Calculated properties

According to PET-OMat-S (machine-learned potential), InGa2N3 [No. 156] (+2% biaxial strain parallel to (0001), zero out-of-plane strain) has a strain energy E_s of 11.11 meV per atom and a mean in-plane stress (negative in compression) of 6.430 GPa.

According to hybrid DFT (HSE06), TaNb2AsO10 [No. 6] (uniaxial [010] strain of -1%) has a calculated min. direct gap of 2.247 eV.

According to DFT (PBEsol), TiSiN2O [No. 9] has a calculated min. direct gap of 2.515 eV.

At the DFT (PBEsol) level, SrAgNiAs2 [No. 119] (+2% (001) biaxial strain) (remark: without LO-TO splitting) shows a highest Γ-point phonon frequency of 217 1/cm.

According to DFT (PBEsol), layered perovskite Sr2MoO4 [No. 139] has a unit cell dimension a of 3.876 Å, a lattice constant c of 12.81 Å, a density ρ of 5.785 g cm⁻³, a mean nearest-neighbour distance of 2.115 Å, a minimum distance from O to its nearest neighbors of 1.938 Å and a longest O–X distance (X = first-shell neighbor) of 2.097 Å. As measured, Sr2MoO4 (I4/mmm) has a = 3.92, c = 12.84 Å (K2MgF4 type).

At the DFT (PBE) level, BaAl2SnO6 [No. 155] (at 3 GPa) shows an electron band mass of 0.19 m0.

According to DFT (LDA), indium(III) phosphide (+2% (001) biaxial strain) has a strain energy E_s of 5.572 meV per atom and a mean in-plane stress (negative in compression) of 1.736 GPa.

According to r2SCAN+rVV10, LaIr3Pb2 [No. 191] has a cell volume per atom of 21.0 Å³/atom.

According to DFT (PBEsol), alpha-trisilicon tetranitride [No. 159] (-0.8% (0001) biaxial strain) has a lowest q = 0 optical phonon frequency ν_opt (minus sign if imaginary) of 189.7 1/cm and a direction-averaged optical dielectric constant of 4.319. In experiments on unstrained Si3N4 (amorphous), the electronic permittivity is 4.2.

According to DFT (PBEsol), RbLaS2 [No. 166] (uniaxial [0001] strain of -1.6%) has a strain energy E_s of 1.252 meV per atom and a uniaxial stress σ (positive in tension) of -0.796 GPa.

At the vdW-DF-C09 level, tetragonal barium titanium oxide (uniaxial [001] strain of -3%) shows a cell volume per atom of 12.5 Å³/atom. Measurements on unstrained BaTiO3 (P4mm) find a volume of 12.81 Å³/atom (298 K, diffraction).

At the DFT (PBE) level, TaVN2 [No. 44] (uniaxial [010] strain of -1.5%) shows a unit cell dimension a of 2.884 Å, a b-axis lattice constant of 10.96 Å, a lattice constant c of 4.953 Å, a density ρ of 11.02 g cm⁻³, a mean nearest-neighbour distance of 2.116 Å and a minimum distance from V to its nearest neighbors of 2.117 Å.

At the rigid-ion Morse (force field) level, Ba3ZrTi2O9 [No. 65] shows a cell volume per atom of 13.5 Å³/atom.

At the AM05 level, Ta2SiGe [Immm] shows a cell volume per atom of 15.8 Å³/atom.

According to DFT (PBEsol), ScBi2FeO6 [No. 146] (-2.4% (0001) biaxial strain) has a strain component in the direction normal to (0001) of 2.377 %.

According to HSE06@PBE, GeBi3SbTe7 [P3m1] (+2.4% biaxial strain in the (0001) plane, other dimensions held) has a calculated energy gap of 0.80 eV.

At the DFT (r2SCAN) level, argutite (germanium oxide) (+0.5% (001) biaxial strain) shows a cell volume per atom of 9.5 Å³/atom. Measurements on unstrained GeO2 (P42/mnm) find a volume of 9.26 Å³/atom (diffraction).

According to DFT (r2SCAN), Cd3SnTe4 [P4/mmm] has a unit cell dimension a of 4.365 Å, a lattice constant c of 12.22 Å, a density ρ of 6.892 g cm⁻³ and a mean nearest-neighbour distance of 3.031 Å.

According to DFT (LDA), MnPTe3 [No. 12] has a total magnetic moment per atom of 0.00 μB per atom.

According to DFT (r2SCAN), TiW [No. 65] (uniaxial [010] strain of +1.5%) has a cell volume per atom of 16.1 Å³/atom.

At the rSCAN level, rhombohedral BFO (remark: not the ground state) shows a largest local spin magnetic moment μ_spin of 4.122 Bohr magnetons. Experiment gives it an ordered moment of 3.7 μB (perovskite, for Fe, neutron diffraction).

At the MACE-MPA-0 (machine-learned potential) level, ScCoSi [No. 62] (uniaxial [100] strain of -0.75%) shows a strain energy E_s of 0.455 meV per atom and a uniaxial stress σ (positive in tension) of -1.333 GPa.

According to DFT (PBE), MgCd2 [Fd-3m] has a density ρ of 6.025 g cm⁻³, a mean nearest-neighbour distance of 3.062 Å, a unit cell dimension a of 8.190 Å and a mean Cd-site bond distance (CN = 6) of 2.896 Å.

At the hybrid DFT (HSE06) level, In3AlP3Sb [No. 25] shows a calculated min. direct gap of 1.315 eV.